First-principles data

| compound | symmetry | case | theory | remark | result | experiment |
|---|---|---|---|---|---|---|
| ScTi2N2 | Immm, orthorhombic | - | HSE06 | doubtful: it includes the strain energy of another functional's geometry | heat of formation -1.7 eV per atom | - |
| AgC4N3 | Ima2 | Ge substituting for N (site 1 of 2), 1 in 12 | DD-RSH-CAM | doubtful | calculated largest gap near EF 2.119 eV | - |
| Ni4Au2Sn7 | C2/m | (100) surface, 19.7 Å film | r²SCAN+rVV10 | - | electronic DOS in a window of about ±0.2 eV centered on the Fermi energy 0.418 states/eV per atom | - |
| TiNbSi4 | C2/m, monoclinic | (1 0 0) surface plane, 20.4 Å film | HSE12s | - | electronic DOS in a window of about ±0.2 eV centered on the Fermi energy 0.410 states/eV per atom | - |
| Hf2Zr2N3 | P-1, triclinic | - | r2SCAN | - | cell length a 3.247 angstrom; b lattice parameter 5.536 angstrom; unit cell dimension c 5.632 angstrom | - |
| NbWSSe3 | Pmn21, orthorhombic | nanosheet, 1 layer | rVV10 | doubtful | workfunction 5.6 eV | - |
| V5Cr4Zn | P4/mmm, tetragonal | - | PBEsol | - | mean atomic volume 12 Å³/atom | - |
| high-temperature BaSiO3 | - | - | HSE06 | - | cell length a 4.579 angstrom; b lattice parameter 5.625 angstrom; unit cell dimension c 12.55 angstrom; D_calc 4.384 g/cm^3; mean NN distance 1.818 angstrom; separation of the closest pair of atoms 1.599 angstrom | a = 4.585, b = 5.619, c = 12.45 Å (powder XRD, on the paper's own axes), density = 4.44 g/cm³ |
| NbNi8 | I4/mmm, tetragonal | (1 0 0) surface plane, 15.0 Å film | HSE06 | doubtful | workfunction 4.4 eV | - |
| Ga3Al2P5 | C2 | (100) surface, 8.6 Å film | r²SCAN+D3(BJ) | - | E_vac − E_VBM 5.0 eV | - |
| FeRhNi6 | P4/mmm, tetragonal | Ru incorporated on the Fe sublattice, 1 in 4 | vdW-DF2 | - | electronic DOS in a window of about ±0.4 eV centered on the Fermi energy 1.487 states/eV per atom; spin polarization P close to the Fermi level -30.81 %; net μ_spin per cell 23.58 μ_B; max. atomic spin moment ms 2.751 μ_B | - |
| V2OF4 | P-1, triclinic | neutral missing O atom, 28-atom cell | r²SCAN+D3(BJ) | - | net μ_spin per cell 18 μ_B; max. atomic spin moment ms 2.285 μ_B | - |
| K2SBr5Cl | I4mm, tetragonal | - | HSE06 | doubtful: the cell and its end members may not have kept one structure | formation energy referenced to the Fm-3m phases of K2SCl6 and K2SBr6 3.045 meV atom⁻¹ | - |
| InAl3P2Sb2 | R3m | (11-20) surface, 4.2 Å film | N12-SX | - | E_vac − E_VBM 5.7 eV | - |
| Sc4SiSe3 | I4/mmm, tetragonal | (1 0 0) surface plane, 8.1 Å film | PBEsol | doubtful | electronic DOS in a window of about ±0.2 eV centered on the Fermi energy 0.368 states/eV per atom | - |
| BaMgAl2Si | Imm2, orthorhombic | - | PET-OMAD-S (machine-learned potential) | - | softest optical mode frequency at q = 0 (negative if unstable) 104.4 cm^-1 | - |
| monazite-type LaAsO4 | P21/c, monoclinic | Ge incorporated on the As sublattice, 1 in 4 | r2SCAN | - | net μ_spin per cell 1 μ_B; max. atomic spin moment ms 0.614 μ_B | - |
| Ta5Al3C | P-31m | In substituting for Al, 1 in 18 | HSE06 | - | substitution energy E_sub 1.3 eV | - |
| γ-H4NBr | P4/nmm, tetragonal | nanosheet, 1 layer | rev-vdW-DF2 | - | harmonic mean of the directional hole effective masses 5.765 m_0 | - |
| Ti2In2N | R-3m | neutral N interstitial, 35-atom cell, from the pure elements | r²SCAN+D3(BJ)-ATM | doubtful: it includes the strain energy of another functional's geometry | defect formation energy 0.0 eV | - |
| CuAlO2 | Cmcm, orthorhombic | - | r2SCAN | - | electron band mass 0.72 m_0 | - |
| Ge4Si9C | Cm, monoclinic | - | PBEsol | - | electronic DOS in a window of about ±0.4 eV centered on the Fermi energy 0.081 states/eV per atom | - |
| K2Sc2As2O | I4/mmm, tetragonal | neutral missing O atom, 35-atom cell, from the pure elements | HSE06 | doubtful: it includes the strain energy of another functional's geometry | defect formation energy 6.5 eV | - |
| Cu2HgSnS2Te2 | C2, monoclinic | Mg incorporated on the Cu sublattice, 1 in 8 | LDA | doubtful: it includes the strain energy of another functional's geometry | substitution energy E_sub -1.4 eV | - |